GdY15O24 (C2)
functional: DFT (r2SCAN)
hydrostatic pressure coefficient of the energy gap: 19.7 meV/GPa
theoretical V(dE_g/dV): -2.92 eV
theoretical direct-gap volume deformation potential aV: -3.31 eV
relative change in magnetic moment per unit volumetric strain, (dM/M)/(dV/V): 0.01
bulk modulus: 149 GPa

olivine Er2ZnS4
functional: DFT (r2SCAN)
remark: 4f levels left out
hydrostatic pressure coefficient of the energy gap: -24.9 meV/GPa
theoretical V(dE_g/dV): 1.84 eV
theoretical direct-gap volume deformation potential aV: 1.84 eV
bulk modulus: 73.8 GPa

kuksite (Pb3Zn3(TeO6)(PO4)2)
functional: DFT (r2SCAN)
hydrostatic pressure coefficient of the energy gap: 7.4 meV/GPa
theoretical V(dE_g/dV): -0.64 eV
theoretical direct-gap volume deformation potential aV: -1.99 eV
bulk modulus: 85.7 GPa

Mn1 O7 P2 V1 (C2)
functional: r²SCAN+U
hydrostatic pressure coefficient of the energy gap: 2.1 meV/GPa
theoretical V(dE_g/dV): -0.27 eV
theoretical direct-gap volume deformation potential aV: 1.34 eV
relative change in magnetic moment per unit volumetric strain, (dM/M)/(dV/V): 0.07
bulk modulus: 129 GPa

Mn4(C2O4)(PO4)2·2H2O (P2_1/c)
functional: r²SCAN+U+rVV10
hydrostatic pressure coefficient of the energy gap: -77.4 meV/GPa
theoretical V(dE_g/dV): 5.20 eV
theoretical direct-gap volume deformation potential aV: 5.24 eV
relative change in magnetic moment per unit volumetric strain, (dM/M)/(dV/V): 0.06
bulk modulus: 67.2 GPa

C6H22Cl4N2Sn (P-1)
functional: r²SCAN+rVV10
hydrostatic pressure coefficient of the energy gap: 75.9 meV/GPa
theoretical V(dE_g/dV): -1.06 eV
theoretical direct-gap volume deformation potential aV: -1.11 eV
bulk modulus: 13.9 GPa

Cl1 F6 K3 Re1 (P4/mbm)
functional: DFT (r2SCAN)
hydrostatic pressure coefficient of the energy gap: -15.4 meV/GPa
theoretical V(dE_g/dV): 0.37 eV
theoretical direct-gap volume deformation potential aV: -3.88 eV
relative change in magnetic moment per unit volumetric strain, (dM/M)/(dV/V): 0.01
bulk modulus: 24.3 GPa

Ba1 Ca1 Mg1 Sb2 (Cmc2_1)
functional: r²SCAN+rVV10
hydrostatic pressure coefficient of the energy gap: -80.8 meV/GPa
theoretical V(dE_g/dV): 2.97 eV
theoretical direct-gap volume deformation potential aV: 2.70 eV
bulk modulus: 36.8 GPa

Ir1 Nb1 Sn1 (F-43m)
functional: DFT (r2SCAN)
hydrostatic pressure coefficient of the energy gap: -0.6 meV/GPa
theoretical V(dE_g/dV): 0.10 eV
theoretical direct-gap volume deformation potential aV: -0.11 eV
bulk modulus: 187 GPa

C4H7I2NS2 (Cc)
functional: r²SCAN+rVV10
hydrostatic pressure coefficient of the energy gap: 44.9 meV/GPa
theoretical V(dE_g/dV): -0.53 eV
theoretical direct-gap volume deformation potential aV: -0.04 eV
bulk modulus: 11.7 GPa

AgZn2InTe4 (I-42m)
functional: r²SCAN+rVV10
hydrostatic pressure coefficient of the energy gap: 72.9 meV/GPa
theoretical V(dE_g/dV): -3.54 eV
theoretical direct-gap volume deformation potential aV: -3.54 eV
bulk modulus: 48.5 GPa

anhydrous magnesium sulfate (MgSO4) (F-43m)
functional: DFT (r2SCAN)
hydrostatic pressure coefficient of the energy gap: 47.2 meV/GPa
theoretical V(dE_g/dV): -3.19 eV
theoretical direct-gap volume deformation potential aV: -3.20 eV
bulk modulus: 67.7 GPa
measured: MgSO4 (Cmcm): bulk modulus = 64.11 GPa (neutron powder diffraction to 6.4 GPa at room temperature)

trilithium tantalate (Li3TaO4) (P2/c)
functional: DFT (r2SCAN)
hydrostatic pressure coefficient of the energy gap: 2.2 meV/GPa
theoretical V(dE_g/dV): -0.22 eV
theoretical direct-gap volume deformation potential aV: 0.18 eV
bulk modulus: 100 GPa

C24H30Dy2O18P6 (P-1)
functional: r²SCAN+rVV10
remark: 4f levels left out
hydrostatic pressure coefficient of the energy gap: -74.8 meV/GPa
theoretical V(dE_g/dV): 1.31 eV
theoretical direct-gap volume deformation potential aV: 1.26 eV
bulk modulus: 17.5 GPa

B5 K2 O12 Sr1 V1 (P2_1)
functional: DFT (r2SCAN)
hydrostatic pressure coefficient of the energy gap: 22.5 meV/GPa
theoretical V(dE_g/dV): -1.06 eV
theoretical direct-gap volume deformation potential aV: -0.99 eV
bulk modulus: 47.0 GPa

KSb2 (C2/m)
functional: r²SCAN+rVV10
hydrostatic pressure coefficient of the energy gap: 14.0 meV/GPa
theoretical V(dE_g/dV): -0.29 eV
theoretical direct-gap volume deformation potential aV: -1.33 eV
bulk modulus: 20.9 GPa

C6H8CdN10S2 (P2_1/c)
functional: r²SCAN+rVV10
hydrostatic pressure coefficient of the energy gap: -42.6 meV/GPa
theoretical V(dE_g/dV): 0.72 eV
theoretical direct-gap volume deformation potential aV: 0.66 eV
bulk modulus: 17.0 GPa

strontium manganate(VI) (SrMnO4) (P2_1/c)
functional: r²SCAN+U
hydrostatic pressure coefficient of the energy gap: -5.4 meV/GPa
theoretical V(dE_g/dV): 0.32 eV
theoretical direct-gap volume deformation potential aV: 0.34 eV
relative change in magnetic moment per unit volumetric strain, (dM/M)/(dV/V): 0.23
bulk modulus: 59.4 GPa

Rb2As3 (Fmmm)
functional: r²SCAN+rVV10
hydrostatic pressure coefficient of the energy gap: 17.0 meV/GPa
theoretical V(dE_g/dV): -0.27 eV
theoretical direct-gap volume deformation potential aV: -0.34 eV
bulk modulus: 15.8 GPa

Cl8 Hg1 Na6 (Fm-3m)
functional: DFT (r2SCAN)
hydrostatic pressure coefficient of the energy gap: -29.8 meV/GPa
theoretical V(dE_g/dV): 0.68 eV
theoretical direct-gap volume deformation potential aV: 0.68 eV
bulk modulus: 22.7 GPa

Nb1 O4 Rh1 (P2/c)
functional: DFT (r2SCAN)
hydrostatic pressure coefficient of the energy gap: 6.1 meV/GPa
theoretical V(dE_g/dV): -1.34 eV
theoretical direct-gap volume deformation potential aV: -1.67 eV
bulk modulus: 219 GPa

C15H11ClO2 (P-1)
functional: r²SCAN+rVV10
hydrostatic pressure coefficient of the energy gap: -90.6 meV/GPa
theoretical V(dE_g/dV): 1.19 eV
theoretical direct-gap volume deformation potential aV: 1.00 eV
bulk modulus: 13.2 GPa

Cr1 In2 S6 Sc1 (R3)
functional: DFT (r2SCAN)
hydrostatic pressure coefficient of the energy gap: 11.2 meV/GPa
theoretical V(dE_g/dV): -0.98 eV
relative change in magnetic moment per unit volumetric strain, (dM/M)/(dV/V): 0.41
bulk modulus: 87.3 GPa

Ba2 N1 O3 Ta1 (Immm)
functional: DFT (r2SCAN)
hydrostatic pressure coefficient of the energy gap: -8.1 meV/GPa
theoretical V(dE_g/dV): 0.98 eV
theoretical direct-gap volume deformation potential aV: 0.98 eV
bulk modulus: 121 GPa